First-principles data

- NaLaZr2O6 (sodium lanthanum zirconium oxide) in Pmm2, at 9 GPa: DFT-PBE calculated VBM–CBM gap 3.4 eV
- AuGaSe2 (gold gallium selenide) in P3m1: DFT-PBE calculated VBM–CBM gap 0.0 eV
- aluminum thiophosphate in I222: DFT-HSE06 calculated VBM–CBM gap 3.5 eV
- Ta3TiC4 (tantalum titanium carbide) in Cmmm: DFT-r2SCAN calculated VBM–CBM gap 0.0 eV
- As2S3 in C2/m: r²SCAN+rVV10 calculated VBM–CBM gap 1.0 eV; vs experiment: As2S3 (monoclinic, P21/c): band gap = 2.5 eV
- palladium thiophosphate in P-3m1, +3% uniaxial strain along [1-100], other dimensions held: PBE+D3(BJ) calculated VBM–CBM gap 1.4 eV; vs experiment: unstrained Pd3P2S8 (P-3m1): optical gap = 2.2 eV (approximate value)
- Ba2ZnBi2 intermetallic in Ibam: HSE06@PBE (remark: doubtful: the step to a band edge, which was taken from another method's bands, may not hold here) calculated VBM–CBM gap 0.5 eV
- Br3 Cs3 I3 Lu1 in R3m, at 1 GPa: HSE06@PBE calculated VBM–CBM gap 4.8 eV
- S4 Si1 Ti1 in P-4m2: PBE+D3(BJ) calculated VBM–CBM gap 0.7 eV
- TaMnB4 in R3m: DFT-r2SCAN calculated VBM–CBM gap 0.0 eV
- Pb2Bi2Se5 (lead bismuth selenide) in P-3m1, +2% biaxial strain in the (0001) plane: HSE06@PBE calculated VBM–CBM gap 0.7 eV
- Ge3 Hf3 N8 in P-6: DFT-PBEsol calculated VBM–CBM gap 1.4 eV
- tungsten mononitride in P6_3/mmc, -1.5% biaxial strain in the (0001) plane: DFT-r2SCAN calculated VBM–CBM gap 0.0 eV
- Ge1 Ni3 Si4 in R3: DFT-r2SCAN calculated VBM–CBM gap 0.0 eV
- tungsten(VI) oxide in R-3c: GW (G0W0@PBEsol) calculated VBM–CBM gap 1.1 eV; vs experiment: WO3 (monoclinic, P21/c): band gap = 2.61 eV (powder, UV-vis diffuse reflectance)
- aluminum phosphide in R-3m, at 12 GPa: HSE06@PBE calculated VBM–CBM gap 1.0 eV; vs experiment: AlP (F-43m) at ambient pressure: band gap = 2.5 eV (0 K)
- Ge1 La2 Mg1 O6 in P4/mmm: AM05 calculated VBM–CBM gap 2.9 eV
- cesium tellurium iodide in Fm-3m, +1.2% shear strain between [110] and [001]: LDA (VWN) calculated VBM–CBM gap 1.1 eV; vs experiment: unstrained Cs2TeI6 (Fm-3m): band gap = 1.5 eV (indirect)
- Al2 As2 Ga1 P1 in P3m1, +1.5% uniaxial strain along [0001], other dimensions held: DFT-PBEsol calculated VBM–CBM gap 1.1 eV
- gallium antimonide in I4mm, at 1.5 GPa: DFT (LDA) calculated VBM–CBM gap 0.0 eV; vs experiment: GaSb (F-43m) at ambient pressure: band gap = 0.8 eV (80 K, optical absorption edge)
- aluminum niobate in Cmmm, +2% uniaxial strain along [001]: GW (G0W0@PBE) calculated VBM–CBM gap 3.1 eV
- CdPbS2 in P4/mmm, at 2 GPa: DFT (LDA) calculated VBM–CBM gap 0.0 eV
- SnGe2Si3N8 in Pm, -2.4% biaxial strain in the (010) plane: DFT-PBE calculated VBM–CBM gap 2.5 eV
- MgCd5S6 (magnesium cadmium sulfide) in P31m, +1% uniaxial strain along [0001]: GLLB-SC calculated VBM–CBM gap 2.9 eV